Simulation summary

CsLaP₄O₁₂ [P2₁] by optB88-vdW => cell volume per atom 16.4 Å3/atom; vs experiment: volume = 16.23 Å³/atom (293 K, diffraction)
alpha-CdSO4 [Pmn21] by r2SCAN+D4 => unit-cell edge length a 6.575 angstrom, cell parameter along the b axis 4.677 angstrom, lattice parameter c 4.706 angstrom; vs experiment: a = 6.558, b = 4.698, c = 4.719 Å (diffraction, on the paper's own axes)
rubidium metaborate [R3̄c] by DFT (PBE) => ΔEf -2.27 eV per atom; vs experiment: formation enthalpy = -971 kJ/mol, or -2.516 eV/atom (298 K)
bismuth telluroiodide [P3m1] by DFT-LDA (remark: without LO-TO splitting) => highest optical phonon frequency at Γ 152 cm⁻¹; vs experiment: highest zone-centre phonon = 150 cm⁻¹ (trigonal layered ambient-pressure phase, single crystal, polarised Raman spectroscopy)
diaspore (aluminum oxyhydroxide) [Pnma] by DFT-LDA => orientation-averaged shear modulus G 130 GPa, polycrystalline elastic modulus E 314 GPa, ν (polycrystalline) 0.207, second-order elastic constant C11 382 GPa, second-order elastic constant C12 99.8 GPa, second-order elastic constant C13 98.2 GPa; vs experiment: shear modulus = 117.2 GPa (by Brillouin spectroscopy, on a single crystal)
olivine-type Mg₂GeSe₄ by r2SCAN meta-GGA => unit-cell edge length a 13.503 angstrom, cell parameter along the b axis 7.856 angstrom, lattice parameter c 6.341 angstrom
beta-Ga2O3 [C2/m], on the r2SCAN structure by HSE06 hybrid DFT (remark: on the structure from r²SCAN, of the electrons alone, at long wavelengths) => real part of the refractive index 1.89, linear birefringence 0.0363; vs experiment: refractive index = 1.93
scheelite YLF by B3LYP (remark: the highest of several in any direction) => longitudinal optical phonon frequency at the Γ point 567 cm⁻¹
1T-titanium disulfide by PET-OMATPES (a learned potential that was trained on r2SCAN), at its own relaxed structure and not DFT's => cell volume per atom 20.2 Å3/atom; vs experiment: volume = 19.14 Å³/atom (diffraction)
BaHgS₂ [Pmc2₁] by revTPSS => unit-cell edge length a 4.254 angstrom, cell parameter along the b axis 14.388 angstrom, lattice parameter c 7.359 angstrom; vs experiment: a = 4.217, b = 14.409, c = 7.335 Å (296 K, diffraction, on the paper's own axes)
zinc blende silicon carbide by B3LYP => unit-cell edge length a 4.375 angstrom; vs experiment: a = 4.37 Å (zincblende)
AgAuTe4 [P2/c] by r2SCANh => calculated minimum direct band gap 0.88 eV